Relaxed structures from a DFT study of Cu on Mg's site in MgO (Fm-3m); neutral

They can include metastable forms, forms that only their symmetry keeps from distorting, and reference structures, such as a clean host or a free molecule. Many lattices were held, and may come from another functional.

A supercell with the defect (1 Cu, 31 Mg and 32 O atoms, net moment 1 μB), relaxed in r2SCAN:
64
Lattice="0 8.3859 0 -8.3859 0 0 0 0 8.3859" pbc="T T T"
O -6.23 0 0.002
Mg -4.193 0 0
O -2.156 0 0.002
Cu 0 0 0.018
Mg -6.293 2.092 0
O -4.193 2.102 0
Mg -2.092 2.092 0
O 0 2.157 0.002
O -6.283 4.193 0
O -2.103 4.193 0
Mg 0 4.193 0
O 0 6.229 0.002
Mg -6.293 6.293 0
O -4.193 6.283 0
Mg -2.092 6.293 0
O 0 0 2.047
Mg -6.28 0 2.082
O -4.193 0 2.108
Mg -2.105 0 2.082
O -6.293 2.093 2.096
Mg -4.193 2.097 2.094
O -2.093 2.093 2.096
Mg 0 2.105 2.082
Mg -6.288 4.193 2.094
O -4.193 4.193 2.1
Mg -2.097 4.193 2.094
O 0 4.193 2.109
O -6.293 6.293 2.097
Mg -4.193 6.288 2.094
O -2.093 6.293 2.097
Mg 0 6.28 2.082
O -6.307 0 4.194
Mg -4.193 0 4.194
O -2.079 0 4.194
Mg 0 0 4.195
Mg -6.291 2.095 4.193
O -4.193 2.094 4.193
Mg -2.095 2.095 4.193
O 0 2.079 4.194
O -6.291 4.193 4.193
Mg -4.193 4.193 4.192
O -2.095 4.193 4.193
Mg 0 4.193 4.194
Mg -6.291 6.291 4.193
O -4.193 6.291 4.193
Mg -2.095 6.291 4.193
O 0 6.307 4.194
Mg -6.283 0 6.307
O -4.193 0 6.279
Mg -2.103 0 6.307
O -6.293 2.093 6.29
Mg -4.193 2.097 6.291
O -2.093 2.093 6.29
Mg 0 2.103 6.307
Mg -6.289 4.193 6.291
O -4.193 4.193 6.285
Mg -2.097 4.193 6.291
O 0 4.193 6.278
O -6.293 6.293 6.29
Mg -4.193 6.289 6.291
O -2.093 6.293 6.29
Mg 0 6.283 6.307
O 0 0 6.351
Mg -4.193 4.193 8.385

A supercell with the defect (1 Cu, 107 Mg and 108 O atoms, net moment 1 μB), relaxed in r2SCAN:
216
Lattice="0 12.5789 0 -12.5789 0 0 0 0 12.5789" pbc="T T T"
O -10.415 0 0
Mg -8.364 0 0
O -6.289 0 0
Mg -4.215 0 0
O -2.164 0 0
Cu 0 0 0.001
Mg -10.486 2.093 0
O -8.379 2.102 0
Mg -6.289 2.102 0
O -4.2 2.102 0
Mg -2.093 2.093 0
O 0 2.165 0
O -10.477 4.2 0
Mg -8.385 4.194 0
O -6.289 4.196 0
Mg -4.194 4.194 0
O -2.102 4.2 0
Mg 0 4.215 0.001
Mg -10.476 6.289 0
O -8.383 6.289 0
Mg -6.289 6.289 0
O -4.196 6.289 0
Mg -2.102 6.289 0
O 0 6.289 0
O -10.477 8.379 0
Mg -8.385 8.385 0
O -6.289 8.383 0
Mg -4.194 8.385 0
O -2.102 8.379 0
Mg 0 8.363 0
O 0 10.414 0
Mg -10.486 10.486 0
O -8.379 10.477 0
Mg -6.289 10.476 0
O -4.2 10.477 0
Mg -2.093 10.486 0
O 0 0 2.037
Mg -10.472 0 2.076
O -8.378 0 2.101
Mg -6.289 0 2.102
O -4.201 0 2.101
Mg -2.107 0 2.076
O -10.484 2.095 2.093
Mg -8.384 2.097 2.095
O -6.289 2.098 2.099
Mg -4.195 2.097 2.095
O -2.095 2.095 2.093
Mg 0 2.107 2.076
Mg -10.481 4.195 2.095
O -8.385 4.193 2.099
Mg -6.289 4.194 2.098
O -4.193 4.193 2.099
Mg -2.097 4.195 2.095
O 0 4.201 2.101
O -10.481 6.289 2.099
Mg -8.385 6.289 2.098
O -6.289 6.289 2.099
Mg -4.194 6.289 2.098
O -2.098 6.289 2.099
Mg 0 6.289 2.102
Mg -10.481 8.384 2.095
O -8.385 8.385 2.099
Mg -6.289 8.385 2.098
O -4.193 8.385 2.099
Mg -2.098 8.384 2.095
O 0 8.378 2.101
O -10.484 10.483 2.093
Mg -8.384 10.481 2.095
O -6.289 10.481 2.099
Mg -4.195 10.481 2.095
O -2.095 10.483 2.093
Mg 0 10.471 2.076
O -10.491 0 4.182
Mg -8.387 0 4.191
O -6.289 0 4.197
Mg -4.192 0 4.191
O -2.088 0 4.182
Mg 0 0 4.198
Mg -10.484 2.095 4.187
O -8.388 2.095 4.193
Mg -6.289 2.096 4.194
O -4.191 2.095 4.193
Mg -2.095 2.095 4.187
O 0 2.087 4.182
O -10.483 4.191 4.193
Mg -8.386 4.192 4.193
O -6.289 4.192 4.195
Mg -4.192 4.192 4.193
O -2.095 4.191 4.193
Mg 0 4.192 4.191
Mg -10.482 6.289 4.194
O -8.386 6.289 4.195
Mg -6.289 6.289 4.194
O -4.192 6.289 4.195
Mg -2.096 6.289 4.194
O 0 6.289 4.197
O -10.483 8.388 4.193
Mg -8.386 8.386 4.193
O -6.289 8.386 4.195
Mg -4.192 8.386 4.193
O -2.095 8.388 4.193
Mg 0 8.387 4.191
Mg -10.484 10.483 4.187
O -8.388 10.483 4.193
Mg -6.289 10.482 4.194
O -4.191 10.483 4.193
Mg -2.095 10.483 4.187
O 0 10.491 4.182
Mg -10.483 0 6.29
O -8.391 0 6.29
Mg -6.289 0 6.29
O -4.188 0 6.29
Mg -2.096 0 6.29
O 0 0 6.29
O -10.486 2.093 6.29
Mg -8.388 2.096 6.29
O -6.289 2.096 6.29
Mg -4.191 2.096 6.29
O -2.093 2.093 6.29
Mg 0 2.096 6.29
Mg -10.483 4.191 6.29
O -8.387 4.192 6.29
Mg -6.289 4.192 6.29
O -4.192 4.192 6.29
Mg -2.096 4.191 6.29
O 0 4.188 6.29
O -10.483 6.289 6.29
Mg -8.386 6.289 6.29
O -6.289 6.289 6.29
Mg -4.192 6.289 6.29
O -2.096 6.289 6.29
Mg 0 6.289 6.29
Mg -10.483 8.388 6.29
O -8.387 8.387 6.29
Mg -6.289 8.386 6.29
O -4.192 8.387 6.29
Mg -2.096 8.388 6.29
O 0 8.391 6.29
O -10.486 10.486 6.29
Mg -8.388 10.483 6.29
O -6.289 10.483 6.29
Mg -4.191 10.483 6.29
O -2.093 10.486 6.29
Mg 0 10.483 6.29
O -10.491 0 8.397
Mg -8.387 0 8.388
O -6.289 0 8.382
Mg -4.192 0 8.388
O -2.087 0 8.397
Mg 0 0 8.381
Mg -10.484 2.095 8.392
O -8.388 2.095 8.386
Mg -6.289 2.096 8.386
O -4.191 2.095 8.386
Mg -2.095 2.095 8.392
O 0 2.088 8.397
O -10.483 4.191 8.386
Mg -8.386 4.192 8.386
O -6.289 4.192 8.385
Mg -4.192 4.192 8.386
O -2.095 4.191 8.386
Mg 0 4.192 8.388
Mg -10.482 6.289 8.386
O -8.386 6.289 8.385
Mg -6.289 6.289 8.385
O -4.192 6.289 8.385
Mg -2.096 6.289 8.386
O 0 6.289 8.382
O -10.483 8.388 8.386
Mg -8.386 8.386 8.386
O -6.289 8.386 8.385
Mg -4.192 8.386 8.386
O -2.095 8.388 8.386
Mg 0 8.387 8.388
Mg -10.484 10.484 8.392
O -8.388 10.483 8.386
Mg -6.289 10.482 8.386
O -4.191 10.483 8.386
Mg -2.095 10.484 8.392
O 0 10.491 8.398
Mg -10.472 0 10.503
O -8.378 0 10.478
Mg -6.289 0 10.477
O -4.201 0 10.478
Mg -2.107 0 10.504
O 0 0 10.543
O -10.484 2.095 10.487
Mg -8.384 2.098 10.485
O -6.289 2.098 10.481
Mg -4.195 2.098 10.485
O -2.095 2.095 10.487
Mg 0 2.107 10.504
Mg -10.481 4.195 10.485
O -8.385 4.193 10.481
Mg -6.289 4.194 10.482
O -4.193 4.193 10.481
Mg -2.097 4.195 10.485
O 0 4.201 10.478
O -10.481 6.289 10.481
Mg -8.385 6.289 10.481
O -6.289 6.289 10.48
Mg -4.194 6.289 10.481
O -2.098 6.289 10.481
Mg 0 6.289 10.477
Mg -10.481 8.384 10.485
O -8.385 8.385 10.481
Mg -6.289 8.385 10.481
O -4.193 8.385 10.481
Mg -2.097 8.384 10.485
O 0 8.378 10.478
O -10.484 10.484 10.487
Mg -8.384 10.481 10.485
O -6.289 10.481 10.481
Mg -4.195 10.481 10.485
O -2.095 10.484 10.487
Mg 0 10.472 10.504

A supercell with the defect (1 Cu, 31 Mg and 32 O atoms, net moment 1 μB), relaxed in HSE06 with r2SCAN's correction to the forces for the k-mesh:
64
Lattice="0 8.3936 0 -8.3936 0 0 0 0 8.3936" pbc="T T T"
O -6.239 0 0.002
Mg -4.197 0 0
O -2.154 0 0.002
Cu 0 0 0.016
Mg -6.298 2.096 0
O -4.197 2.104 0
Mg -2.096 2.096 0
O 0 2.155 0.002
O -6.289 4.197 0
Mg -4.197 4.197 -0.001
O -2.104 4.197 0
Mg 0 4.197 0
O 0 6.238 0.002
Mg -6.298 6.297 0
O -4.197 6.289 0
Mg -2.095 6.298 0
O 0 0 2.039
Mg -6.286 0 2.085
O -4.197 0 2.11
Mg -2.107 0 2.085
O -6.298 2.095 2.099
Mg -4.197 2.099 2.096
O -2.095 2.095 2.099
Mg 0 2.107 2.085
Mg -6.294 4.197 2.096
O -4.197 4.197 2.102
Mg -2.099 4.197 2.096
O 0 4.197 2.111
O -6.298 6.298 2.099
Mg -4.197 6.294 2.096
O -2.095 6.298 2.099
Mg 0 6.286 2.085
O -6.313 0 4.198
Mg -4.197 0 4.198
O -2.081 0 4.198
Mg 0 0 4.199
Mg -6.296 2.097 4.197
O -4.197 2.096 4.197
Mg -2.097 2.097 4.197
O 0 2.081 4.198
O -6.297 4.197 4.197
Mg -4.197 4.197 4.196
O -2.097 4.197 4.197
Mg 0 4.197 4.198
Mg -6.296 6.296 4.197
O -4.197 6.297 4.197
Mg -2.097 6.296 4.197
O 0 6.313 4.198
Mg -6.289 0 6.312
O -4.197 0 6.285
Mg -2.104 0 6.312
O -6.298 2.095 6.295
Mg -4.197 2.099 6.297
O -2.095 2.095 6.295
Mg 0 2.104 6.312
Mg -6.294 4.197 6.297
O -4.197 4.197 6.291
Mg -2.099 4.197 6.297
O 0 4.197 6.284
O -6.298 6.298 6.295
Mg -4.197 6.294 6.297
O -2.095 6.298 6.295
Mg 0 6.289 6.312
O 0 0 6.365

A supercell with the defect (1 Cu, 31 Mg and 32 O atoms, net moment 1 μB), relaxed in PBEsol with r2SCAN's correction to the forces for the k-mesh:
64
Lattice="0 8.4158 0 -8.4158 0 0 0 0 8.4158" pbc="T T T"
O -6.251 0 0.002
Mg -4.208 0 0
O -2.164 -0.001 0.002
Cu 0 0 0.018
Mg -6.318 2.098 0
O -4.208 2.109 0
Mg -2.097 2.097 0
O 0.001 2.166 0.002
O -6.306 4.208 0
Mg -4.208 4.208 -0.001
O -2.11 4.208 0
Mg 0 4.208 0
O 0 6.249 0.002
Mg -6.318 6.318 0
O -4.208 6.306 0
Mg -2.097 6.318 0
O 0.001 0 2.046
Mg -6.304 0 2.087
O -4.208 0 2.116
Mg -2.111 0 2.087
O -6.315 2.1 2.104
Mg -4.208 2.105 2.101
O -2.1 2.1 2.104
Mg 0 2.112 2.087
Mg -6.311 4.208 2.101
O -4.208 4.208 2.107
Mg -2.105 4.208 2.101
O 0 4.208 2.117
O -6.315 6.315 2.104
Mg -4.208 6.311 2.101
O -2.1 6.315 2.104
Mg 0 6.304 2.087
O -6.331 0 4.209
Mg -4.208 0 4.209
O -2.084 0 4.209
Mg 0 0 4.21
Mg -6.313 2.102 4.208
O -4.208 2.102 4.208
Mg -2.102 2.102 4.208
O 0 2.084 4.209
O -6.314 4.208 4.208
Mg -4.208 4.208 4.207
O -2.102 4.208 4.208
Mg 0 4.208 4.209
Mg -6.313 6.313 4.208
O -4.208 6.314 4.208
Mg -2.102 6.313 4.208
O 0 6.332 4.209
Mg -6.307 0 6.332
O -4.208 0 6.301
Mg -2.109 0 6.332
O -6.315 2.1 6.312
Mg -4.208 2.104 6.314
O -2.1 2.1 6.312
Mg 0 2.109 6.333
Mg -6.311 4.208 6.314
O -4.208 4.208 6.307
Mg -2.104 4.208 6.314
O 0 4.208 6.3
O -6.315 6.315 6.312
Mg -4.208 6.311 6.314
O -2.1 6.315 6.312
Mg 0 6.307 6.333
O 0 -0.001 6.382
